crystal; symmetry; system; method; remark; result; measured
Sn5Si3; P-4m2; -; r2SCAN meta-GGA; -; "density 4.872 g/cm³; mean distance to the nearest neighbour 2.624 Å; lattice constant a 4.321 Å; lattice constant c 12.38 Å; mean distance from the Sn site to its 4 nearest neighbours 2.746 Å"; -
chalcopyrite zinc germanium arsenide; I-42d, No. 122; -; HSE06 hybrid DFT; -; "lattice constant a 5.694 Å; lattice constant c 11.21 Å; density 5.261 g/cm³; mean distance to the nearest neighbour 2.446 Å; shortest distance from As to its first shell of neighbours 2.440 Å; longest distance from As to its first shell of neighbours 2.466 Å"; a = 5.672, c = 11.153 Å (chalcopyrite, 298 K), density = 5.32 g/cm³ (chalcopyrite)
Ga4SiC4; P63mc; -; DFT-LDA; -; computed band gap 0.8 eV; -
orthorhombic MgCdHfO4; Imma, No. 74; -; r2SCAN meta-GGA; -; volume 13 Å³/atom; -
monoclinic Ge3Bi6SbAs2; C2/m, No. 12; -; PET-MAD-S 1.6 (machine-learned potential); without LO-TO splitting; highest zone-center phonon 155 cm-1; -
monoclinic AgMgInTe3; Cm, No. 8; -; DFT-LDA; -; computed smallest direct gap 0.363 eV; -
monoclinic GeH3BCl5NSi; P2_1/m, No. 11; at p = 3 GPa; HLE17; -; computed smallest direct gap 5.789 eV; -
trigonal Ge2Bi2S5; P-3m1, No. 164; (0001) plane strained biaxially by +2.4%, remaining dimensions unchanged; HSE06 hybrid DFT; -; "onset of strong absorption (10 per μm) 1.808 eV; reflectance at 589 nm 48.40 %; refractive index at 589 nm 5.393; extinction coefficient at 589 nm 0.970; refractive index at 193 nm 0.790; extinction coefficient at 193 nm 1.886"; -
hexagonal MoSe2 (molybdenum diselenide); P-6m2, No. 187; at p = 2 GPa; DFT-LDA; -; electron effective mass 0.49 m_e; MoSe2 (1H monolayer, P63/mmc): electron mass = 0.8 m_e (monolayer, temperature dependence of Shubnikov-de Haas oscillation amplitude)
tetragonal Mn2FeGa3; P4/mmm, No. 123; same cell size and shape as Mn2FeAl3; DFT (PBEsol); -; "density of states within about 0.4 eV of the Fermi level 0.845 states/eV per atom; largest spin moment on one atom 2.123 μB"; -
SrMg6As2; P4/mmm; at 3 GPa; r2SCAN meta-GGA; -; computed band gap 0.0 eV; -
hexagonal Zr4C2AsSe; P-6m2, No. 187; -; HSE06 hybrid DFT; -; density of states within about 0.2 eV of the Fermi level 0.306 states/eV per atom; -
trigonal HgBi2; P-3m1, No. 164; -; DFT (PBEsol); -; bulk modulus 30 GPa; -
tetragonal CaAuP; I-4m2, No. 119; -; r2SCAN meta-GGA; -; "density of states within about 0.2 eV of the Fermi level 0.200 states/eV per atom; shear modulus (Hill average) 28.81 GPa; Young's modulus (Hill average) 77.22 GPa; elastic constant C11 122.8 GPa; elastic constant C12 46.02 GPa; elastic constant C13 58.22 GPa"; -
monoclinic Y3Lu3Ta2O14; C2, No. 5; -; MACE-MPA-0 (machine-learned potential); -; volume 13 Å³/atom; -
trigonal Pt3S2Se2Te2; P3m1, No. 156; -; rev-vdW-DF2; -; volume 21 Å³/atom; -